Calculated properties

Q: What does PBEsol give for K$_{2}$TaSbO$_{6}$ (No. 123)?
A: The G$_{Hill}$ is 125.1 GPa, the E$_{VRH}$ is 305.8 GPa, the Poisson's ratio ν$_{H}$ in the Hill approximation is 0.222, the longitudinal wave speed c$_{L}$ in a polycrystal is 7.470 km s⁻¹ and the speed of sound (shear waves, polycrystal) is 4.467 km s⁻¹.

Task: estimate the r2SCAN result for rock-salt tin telluride.
Answer: G$_{Hill}$ 27.06 GPa, E$_{VRH}$ 67.36 GPa, single-crystal elastic constant C11 123.1 GPa, single-crystal elastic constant C12 4.39 GPa, single-crystal elastic constant C44 14.99 GPa and Poisson's ratio ν$_{H}$ in the Hill approximation 0.245
In the lab, it shows a shear modulus of 20.8 GPa (isotropic average of measured elastic constants), a Young's modulus of 51.2 GPa (ultrasonic pulse echo), a C11 of 112.5 GPa (298 K), a C12 of 7.5 GPa (298 K), a C44 of 9.69 GPa (298 K) and a Poisson's ratio of 0.267 (isotropic average of measured elastic constants).

Q: What does EAM (force field) give for hcp aluminum?
A: The G$_{Hill}$ is 22.43 GPa, the E$_{VRH}$ is 60.96 GPa, the single-crystal elastic constant C11 is 117.0 GPa, the single-crystal elastic constant C12 is 61.02 GPa, the single-crystal elastic constant C13 is 44.09 GPa and the single-crystal elastic constant C33 is 118.2 GPa.
Experiment gives Al (Fm-3m) a shear modulus of 27 GPa (99.5% pure) and a Young's modulus of 70.6 GPa (99.5% purity).

Q: What does PET-OMAD-S (machine-learned potential) give for skutterudite iridium triantimonide?
A: The G$_{Hill}$ is 57.32 GPa, the E$_{VRH}$ is 144.4 GPa, the single-crystal elastic constant C11 is 201.9 GPa, the single-crystal elastic constant C12 is 49.14 GPa, the single-crystal elastic constant C44 is 47.24 GPa and the Poisson's ratio ν$_{H}$ in the Hill approximation is 0.260.

Task: estimate the GFN1-xTB (tight binding) result for InGaN$_{2}$ (No. 156).
Answer: G$_{Hill}$ 37.66 GPa, E$_{VRH}$ 98.62 GPa, single-crystal elastic constant C11 137.1 GPa, single-crystal elastic constant C12 59.69 GPa, single-crystal elastic constant C13 54.66 GPa and single-crystal elastic constant C33 165.6 GPa

Q: What does PBEsol give for Sr$_{3}$Ga$_{3}$Si$_{2}$TaO$_{14}$ (No. 150)?
A: The G$_{Hill}$ is 46.89 GPa, the E$_{VRH}$ is 121.8 GPa, the single-crystal elastic constant C11 is 149.1 GPa, the single-crystal elastic constant C12 is 65.95 GPa and the single-crystal elastic constant C13 is 73.00 GPa.

Task: estimate the PET-OMat-S (machine-learned potential) result for BaBi$_{2}$Pb (No. 123).
Answer: G$_{Hill}$ 10.56 GPa, E$_{VRH}$ 28.89 GPa, single-crystal elastic constant C11 43.27 GPa, single-crystal elastic constant C12 27.70 GPa, single-crystal elastic constant C13 35.36 GPa and single-crystal elastic constant C33 54.03 GPa

Q: What does PET-OMat-S (machine-learned potential) give for CoNi$_{2}$Sn$_{6}$ (No. 71)?
A: The G$_{Hill}$ is 29.35 GPa and the E$_{VRH}$ is 78.47 GPa.

Task: estimate the EAM (force field) result for FeCo$_{7}$ (No. 69).
Answer: G$_{Hill}$ 55.43 GPa and E$_{VRH}$ 150.0 GPa

Task: estimate the PET-OMat-S (machine-learned potential) result for Co$_{4}$ZnPb (No. 187).
Answer: G$_{Hill}$ 28.94 GPa, E$_{VRH}$ 80.68 GPa, single-crystal elastic constant C11 206.1 GPa, single-crystal elastic constant C12 141.4 GPa, single-crystal elastic constant C13 54.69 GPa and single-crystal elastic constant C33 232.9 GPa

Task: estimate the PET-OMat-S (machine-learned potential) result for Mn2OSe (R-3m).
Answer: G$_{Hill}$ 19.61 GPa, E$_{VRH}$ 54.86 GPa, single-crystal elastic constant C11 124.5 GPa, single-crystal elastic constant C12 86.01 GPa, single-crystal elastic constant C13 61.44 GPa and single-crystal elastic constant C33 148.2 GPa

Q: What does rigid-ion Morse (force field) give for MgZnSn$_{2}$O$_{6}$ (No. 146)?
A: The G$_{Hill}$ is 64.35 GPa, the E$_{VRH}$ is 168.8 GPa, the single-crystal elastic constant C11 is 288.3 GPa, the single-crystal elastic constant C12 is 115.1 GPa, the single-crystal elastic constant C13 is 81.46 GPa and the single-crystal elastic constant C33 is 228.0 GPa.

Task: estimate the PET-OMAD-S (machine-learned potential) result for NaLiS$_{2}$ (No. 194).
Answer: G$_{Hill}$ 9.30 GPa, E$_{VRH}$ 25.42 GPa, single-crystal elastic constant C11 54.94 GPa, single-crystal elastic constant C12 24.58 GPa, single-crystal elastic constant C13 15.31 GPa and single-crystal elastic constant C33 65.65 GPa

Task: estimate the SevenNet-l3i5 (machine-learned potential) result for epsilon-iron monosilicide (No. 198).
Answer: G$_{Hill}$ 68.84 GPa, E$_{VRH}$ 184.0 GPa, single-crystal elastic constant C11 250.7 GPa, single-crystal elastic constant C12 155.9 GPa and single-crystal elastic constant C44 88.40 GPa
Measurements on it find a shear modulus of 116.5 GPa (ultrasonic interferometry with synchrotron X-rays), a Young's modulus of 310 GPa, a C11 of 316.7 GPa (single crystal, 300 K), a C12 of 105.8 GPa (single crystal, 6.5 K, ultrasonic pulse-echo) and a C44 of 125.2 GPa (single crystal, 300 K).

Q: What does PET-OMat-S (machine-learned potential) give for ZrVO$_{4}$ (No. 26)?
A: The G$_{Hill}$ is 21.68 GPa, the E$_{VRH}$ is 58.34 GPa, the Poisson's ratio ν$_{H}$ in the Hill approximation is 0.345, the longitudinal wave speed c$_{L}$ in a polycrystal is 5.507 km s⁻¹, the speed of sound (shear waves, polycrystal) is 2.676 km s⁻¹ and the Debye temperature (elastic) is 336.4 K.

Task: estimate the PBEsol result for AgI (Fm-3m).
Answer: G$_{Hill}$ 13.90 GPa, E$_{VRH}$ 37.96 GPa, single-crystal elastic constant C11 74.54 GPa, single-crystal elastic constant C12 33.21 GPa and single-crystal elastic constant C44 10.61 GPa
When AgI (wurtzite, P63mc) is measured, the shear modulus is 4.39 GPa (298 K, Hill average of measured single-crystal constants, ultrasonic pulse). When AgI (β, P63mc) is measured, the Young's modulus is 12 GPa.

Q: What does SevenNet-0 (machine-learned potential) give for B3 aluminum phosphide?
A: The G$_{Hill}$ is 30.68 GPa, the E$_{VRH}$ is 82.26 GPa, the single-crystal elastic constant C11 is 114.2 GPa, the single-crystal elastic constant C12 is 71.95 GPa, the single-crystal elastic constant C44 is 39.36 GPa and the Poisson's ratio ν$_{H}$ in the Hill approximation is 0.341.

Task: estimate the SevenNet-0 (machine-learned potential) result for VZr$_{7}$N$_{8}$ (No. 164).
Answer: G$_{Hill}$ 90.51 GPa, E$_{VRH}$ 240.4 GPa, Poisson's ratio ν$_{H}$ in the Hill approximation 0.328, longitudinal wave speed c$_{L}$ in a polycrystal 7.225 km s⁻¹, speed of sound (shear waves, polycrystal) 3.655 km s⁻¹ and Debye temperature (elastic) 528.8 K

Task: estimate the PBE result for cubic barium chloride (No. 225).
Answer: G$_{Hill}$ 11.60 GPa, E$_{VRH}$ 30.73 GPa, single-crystal elastic constant C11 50.90 GPa, single-crystal elastic constant C12 18.37 GPa and single-crystal elastic constant C44 9.23 GPa

Q: What does PBE+D3(BJ) give for TiSSe (No. 164) (lattice parameters set to HfSSe values)?
A: The G$_{Hill}$ is 17.02 GPa, the E$_{VRH}$ is 35.80 GPa, the single-crystal elastic constant C11 is 81.32 GPa, the single-crystal elastic constant C12 is 6.53 GPa, the single-crystal elastic constant C13 is -2.30 GPa and the single-crystal elastic constant C33 is 9.42 GPa.

Q: What does PBEsol give for YGaN$_{2}$ (No. 156)?
A: The G$_{Hill}$ is 37.31 GPa, the E$_{VRH}$ is 102.1 GPa, the single-crystal elastic constant C11 is 186.7 GPa, the single-crystal elastic constant C12 is 90.47 GPa and the single-crystal elastic constant C13 is 105.9 GPa.

Task: estimate the SevenNet-l3i5 (machine-learned potential) result for La$_{2}$PbSnO$_{6}$ (No. 148).
Answer: G$_{Hill}$ 37.91 GPa, E$_{VRH}$ 99.58 GPa, single-crystal elastic constant C11 173.8 GPa, single-crystal elastic constant C12 91.50 GPa, single-crystal elastic constant C13 44.92 GPa and single-crystal elastic constant C33 120.7 GPa

Q: What does Stillinger-Weber (force field) give for Cd$_{2}$STe (No. 160)?
A: The G$_{Hill}$ is 26.17 GPa, the E$_{VRH}$ is 66.60 GPa, the single-crystal elastic constant C11 is 81.97 GPa, the single-crystal elastic constant C12 is 30.46 GPa, the single-crystal elastic constant C13 is 29.95 GPa and the single-crystal elastic constant C33 is 94.60 GPa.

Q: What does MACE-MPA-0 (machine-learned potential) give for Ni3Ag2CuSn2 (Pmm2) (remark: doubtful: it relaxed to a cell whose proportions differ from the given one's by over 8%)?
A: The G$_{Hill}$ is 26.11 GPa, the E$_{VRH}$ is 72.28 GPa, the Poisson's ratio ν$_{H}$ in the Hill approximation is 0.384, the longitudinal wave speed c$_{L}$ in a polycrystal is 3.830 km s⁻¹, the speed of sound (shear waves, polycrystal) is 1.661 km s⁻¹ and the Debye temperature (elastic) is 225.5 K.